Computed values

According to Stillinger-Weber (force field), CdHgZn6S8 (P3m1) has a K0 of 82 GPa.
At the DFT (PBEsol) level, bct tin (No. 139) (remark: doubtful) shows a cell volume per atom of 26.4 Å^3/atom. Experimentally, Sn (I4/mmm) has a volume of 29.51 Å³/atom (diffraction).
According to DFT (PBEsol), an isolated sheet of PtSn2ZrSe8 (isotropic in-plane strain of +2.25%) has an avg. NN distance rNN of 2.599 angstrom, a geometric thickness (center to center of the outermost atoms) of 3.147 angstrom, a shortest center-to-vertex distance in the Sn coordination polyhedron of 2.707 angstrom and a largest Sn–ligand distance in the first coordination shell of 2.730 angstrom.
According to RPBE, orthorhombic AlInPSb (No. 25) ((001) in-plane biaxial strain of +2%, no out-of-plane cell relaxation) (remark: doubtful: the gap is so narrow that the bands may be crossed or inverted) has a computed E_gap of 0.14 eV.
According to MACE-MPA-0 (machine-learned potential), FePtPdNi (Pmmm) (+2% uniaxial strain along [010], other dimensions held) has a strain energy of 4.838 meV atom⁻¹ and a σ (uniaxial, tension positive) of 5.538 GPa.
According to DFT (PBEsol), orthorhombic IrCo3 (No. 25) ((001) plane strained biaxially by +2%) has a net magnetization of 1.31 μB/atom.
At the MACE-MPA-0 (machine-learned potential) level, tetragonal Mo4Nb (No. 139) shows a cell volume per atom of 16.5 Å^3/atom.
According to DFT (PBEsol), orthorhombic Ti3HfSi4 (No. 47) ((010) plane strained biaxially by -0.5%) has a DOS near EF (about ±0.2 eV) of 0.535 states/eV per atom and an average in-plane stress (tensile positive) of -1.312 GPa.